## ReTeS (space group F$\bar{4}$3m)
r²SCAN+rVV10 results
cell volume per atom: 21.4 Å³ per atom
measured: volume 21.11 Å³/atom (296 K, diffraction)

## TeO$_3$ (space group Pnma)
r²SCAN results
cell volume per atom: 11.7 Å³ per atom
measured: TeO3 (R-3c): volume 11.27 Å³/atom (diffraction)

## Cu$_8$HgCd$_{15}$In$_7$BS$_{32}$ (space group P1)
r²SCANh results
cell volume per atom: 22.6 Å³ per atom

## Sr3SbBr3 (space group Pmma)
r²SCAN results
cell volume per atom: 38.4 Å³ per atom

## BaMo$_4$N$_6$ (space group Pmm2)
r²SCAN results
cell volume per atom: 12.5 Å³ per atom

## SrMn$_3$InAl$_7$Te$_{16}$ (space group P1)
HSE06 results
cell volume per atom: 34.1 Å³ per atom

## ordered W$_{0.5}$Mo$_{0.5}$B (space group I4$_1$md)
r²SCAN results
cell volume per atom: 10.3 Å³ per atom

## CsLuO$_2$ (space group R$\bar{3}$m)
r²SCAN results
cell volume per atom: 17.7 Å³ per atom

## Sc$_{16}$Pt$_7$Ge$_8$ (space group P1)
r²SCAN results
cell volume per atom: 19.7 Å³ per atom

## ScTiCN (space group P4/nmm)
r²SCAN results
cell volume per atom: 10.8 Å³ per atom

## BiSbO$_2$S (space group C2/m)
r²SCAN results
cell volume per atom: 21.0 Å³ per atom

## CuZn$_2$GaTe$_4$ (space group I$\bar{4}$2m)
r²SCAN+rVV10 results
cell volume per atom: 27.6 Å³ per atom